Bi2 Fe4 O9 [Pbam] by LDA -> theoretical band gap 0.0 eV [experimental value: band gap = 2.1 eV (approximate value)]
calcite-type gallium borate [R3̄c] by HSE06 -> theoretical band gap 6.2 eV
K2 S5 Sn2 [C2/c] by HSE06+D3 -> theoretical band gap 2.5 eV [experimental value: band gap = 2.36 eV (monoclinic)]
In1 Nd4 S9 Sb1 [P4₃2₁2] by r²SCAN0 (remark: 4f levels left out) -> theoretical band gap 4.1 eV [experimental value: In1 Nd4 S9 Sb1 (tetragonal): band gap = 2.12 eV]
rock-salt calcium selenide [Fm3̄m], geometry: r2SCAN-rVV10 by DD-r²SCANH with spin-orbit coupling -> theoretical band gap 3.5 eV [experimental value: band gap = 3.85 eV]
BaV2O6·H2O [P212121], on the r2SCAN structure by GLLB-SC -> theoretical band gap 5.0 eV
CaI₂ (calcium iodide) [P3̄m1], geometry: r2SCAN-rVV10 by PBE0 -> theoretical band gap 5.3 eV [experimental value: band gap = 6.0 eV]
Ga3 Ge2 O10 Pr3 S3 [P6̄2c], structure relaxed at the r²SCAN level by G0W0 from PBE (remark: 4f levels left out) -> theoretical band gap 5.0 eV
As1 Cl1 Hg3 S4 [P6₃mc], structure relaxed at the r²SCAN level by B3LYP (remark: it relaxed far from the starting structure) -> theoretical band gap 2.7 eV [experimental value: band gap = 2.41 eV (optical absorption)]
Cl3 Hg1 Tl1 [Pnma] by PBE (remark: it relaxed far from the starting structure) -> theoretical band gap 2.9 eV [experimental value: band gap = 2.74 eV (single crystal, 292 K, optical absorption edge)]
ZrI3 [Pmmn] by HSE06+D3 -> theoretical band gap 0.7 eV
Ga4 Se7 Sn1 [Pc], geometry: r2SCAN-rVV10 by LAK -> theoretical band gap 2.4 eV [experimental value: band gap = 2.55 eV (monoclinic, single crystal)]
Fe₂TiO₄ (iron orthotitanate) [Imma] by r²SCAN0 -> theoretical band gap 2.3 eV [experimental value: Fe2TiO4 (Fd-3m): band gap = 2.12 eV]
SiS2-type beryllium bromide by BEEF-vdW -> theoretical band gap 5.2 eV
NdGaO₃ (neodymium gallate) [Pnma] by r²SCAN0 (remark: 4f levels left out) -> theoretical band gap 7.1 eV [experimental value: band gap = 3.8 eV (single crystal)]
cubic boron antimonide, structure relaxed at the r²SCAN level by PBE0 -> theoretical band gap 1.9 eV